Within PBE, a neutral Hf-on-Mo antisite in HfZrMo4 (F-43m) (24-atom cell) is found to have an average outward relaxation of the first-neighbor shell around the defect of 0.049 Å and a displacement d_max of the most displaced host atom of 0.054 Å.
A 2D sheet of Sn₃S₂Se₄ (#8) (2 layers thick) was studied in LDA, where its cleavage energy equals 0.21 J/m2.
sodium lithium hydride (Na₃LiH₄) (#221) was studied in r2SCAN, where its hole effective mass mh* harmonically averaged over directions equals 1.070 m₀, its Hill-averaged shear modulus GH equals 24.76 GPa, its Young's modulus E in the Hill approximation equals 56.97 GPa, its highest zone-center phonon frequency of the computed cell equals 951.2 cm⁻¹, its Poisson's ratio (Hill) equals 0.150 and its vL (polycrystal) equals 6.738 km/s.
Ga substituting for Cr in a sheet of GeCrTe3 (1 in 6) was studied in PBEsol, where its ionization potential equals 5.00 eV.
The point defect Al_Si (site 2 of 3) in Ti₄Si₃Ge (#10) (with 16.7% aluminum and -1% equibiaxial strain parallel to (001) in the ordered crystal's frame) was studied in PBEsol, where its density of states within about 0.4 eV of the Fermi energy equals 0.642 states/eV per atom.
Within r2SCAN, CdBaPF (#129) is found to have a unit-cell edge length a of 4.347 Å, a length of lattice vector c of 9.527 Å, a crystallographic density Dx of 5.529 g/cc, a ⟨dNN⟩ of 2.675 Å and a minimum nearest-neighbour distance of 2.644 Å. Measurements on it find a = 4.33 Å (powder).
Within PBEsol, Ba2PCl (R-3m) is found to have a formation enthalpy of -1.71 eV per atom.
Within rev-vdW-DF2, a 2D sheet of GeSb₂Se₄ (#160) (1L) (remark: doubtful) is found to have an ionization potential of 5.81 eV.
Within vdW-DF2, the point defect W_Ta in tantalum oxide (Ta₂O₅) (#65) (site fraction 1/8) (remark: doubtful: it includes the strain energy of another functional's geometry) is found to have a substitution energy of 3.44 eV.
Within PBEsol, the (112̄0) face of hafnium tungsten nitride (HfWN₂) (#187) (d_slab = 5.9 Å) (remark: doubtful: it includes the strain energy of another functional's geometry) is found to have a surface energy of 2.03 J/m2.
Within PBE, GaAl₅PAs₂Sb₃ (#6) is found to have a CBM effective mass of 0.11 m₀.
magnesium hafnium titanium oxide (Mg₂HfTiO₆) (#160) was studied in PBEsol (remark: doubtful: it includes the strain energy of another functional's geometry), where its formation enthalpy equals -2.76 eV per atom.
The point defect C_N (site 4 of 4) in indium gallium aluminum nitride (In₂GaAlN₄) (#6) (site fraction 1/16) was studied in r2SCAN, where its calculated widest gap in the density of states around EF equals 0.903 eV and its calculated ε(lowest unoccupied) − ε(highest occupied) equals 0.000 eV.
A neutral Cu interstitial in SnGeS3Se (C2/m) (24-atom cell, from the pure elements) was studied in PET-OMAD-S+D3(BJ) (machine-learned potential), where its E_f equals -0.27 eV.
Within PBE+rVV10L, a sheet of 1T-HfS2 (P-3m1) (2 layers) is found to have a CBM depth below vacuum of 5.15 eV.
Within r2SCAN, the neutral point defect Oᵢ in SiGe₅N₈ (#82) (28-site supercell) is found to have a displacement d_max of the most displaced host atom of 0.595 Å.